Formula; Symmetry; experiment; Theory; Volume [Å³ per atom]
tetragonal LaVO4; I41/amd; LaVO4 (P21/c): volume = 13.90 Å³/atom (293 K, diffraction); vdW-DF2; 16.3
tetragonal Be2Zn3S4Se; I-4m2; -; r²SCAN; 18.0